We ran PET-OMAD-S (machine-learned potential) on tetragonal Au₂Zr (I4/mmm) and found that its bulk modulus K is 153 GPa. When rhombohedral Al₃In₂N₅ (R3m) is calculated with evGW@r²SCAN, the calculated minimum direct band gap is 2.353 eV. We ran r²SCAN+D3(BJ)-ATM on tetragonal GeSi₇Ti₂W₂ (P4mm) and found that its electronic DOS in a window of about ±0.4 eV centered on the Fermi energy is 0.311 states/eV per atom. We ran HISS on PdPt2Bi2 (R-3m) and found that its calculated electronic band gap is 0.00 eV. When Al₂MgO₄ spinel (Fd3̄m) is calculated with DFT (PBEsol), the ε_s is 8.3. When it is measured, the static permittivity is 8.4 (spinel, single crystal, 298 K, at 1 MHz). We ran optB88-vdW on tetragonal GaGeMn (P4/nmm) (shear strain of +2.25% between the [110] and [001] directions) and found that its total magnetic moment per atom is 0.61 μ_B/atom. In the lab, unstrained GaGeMn (P4/nmm) shows a saturation moment per atom of 0.5533 μB (4.2 K, saturation magnetization). When tetragonal Au₂HfMg (P4/mmm) is calculated with DFT (PBEsol) (remark: without LO-TO splitting), the top zone-centre optical mode is 243 cm⁻¹. We ran PET-MAD-S 1.6 (machine-learned potential) on tetragonal Ge₂TiV₂W (P4mm) and found that its enthalpy of formation is -0.36 eV/atom.